Computed values

SCAN+rVV10 run on O2V [Fm-3m, cubic] finished: volume = 8.7 Å³ per atom; vs experimental value: O2V (P21/c): volume = 9.79 Å³/atom (diffraction)
TM run on AlF5KRb [Pmmm, orthorhombic] finished: volume = 16.6 Å³ per atom
r²SCAN+D3(BJ) run on Na2O4RbSb [I-42m, tetragonal] finished: volume = 16.6 Å³ per atom
r2SCAN run on cubic CdCl3Cs finished: volume = 29.1 Å³ per atom; vs experimental value: volume = 28.12 Å³/atom (diffraction)
PBEsol run on MgMn3STe3 [Amm2, orthorhombic] (remark: not the ground state) finished: volume = 28.4 Å³ per atom
PBEsol run on trigonal BaSi2 [P-3m1] finished: volume = 24.5 Å³ per atom; vs experimental value: volume = 25.20 Å³/atom (diffraction)
HSE06 run on Ti2VIr2CuGa2 [P-4m2] finished: volume = 14.1 Å³ per atom
MACE-MPA-0 (machine-learned potential) run on SbZn7 [P-6m2, hexagonal] finished: volume = 17.7 Å³ per atom
LDA run on BNiRh2Y [P4/mmm, tetragonal] finished: volume = 13.4 Å³ per atom
r2SCAN run on Cs4Zn2SnSi [Amm2] finished: volume = 41.0 Å³ per atom
r2SCAN run on CsF6HgNa [P312, trigonal] finished: volume = 21.0 Å³ per atom
r²SCAN+rVV10 run on BaCuLiO4Sr [Pmmm, orthorhombic] finished: volume = 14.0 Å³ per atom
rev-vdW-DF2 run on BaO6PdSb [P312, trigonal] finished: volume = 15.6 Å³ per atom
r2SCAN run on delta-NOTa, (001) in-plane biaxial strain of +0.75% finished: volume = 13.1 Å³ per atom; vs experimental value: unstrained NOTa (P21/c): volume = 10.66 Å³/atom (diffraction)
PET-OMAD-S (machine-learned potential) run on Sb2O5 [Fdd2], +2% biaxial strain in the (001) plane finished: volume = 14.4 Å³ per atom; vs experimental value: unstrained Sb2O5 (C2/c): volume = 11.37 Å³/atom (diffraction)
PBEsol run on MoTa2W2 [C2/m, monoclinic] finished: volume = 16.3 Å³ per atom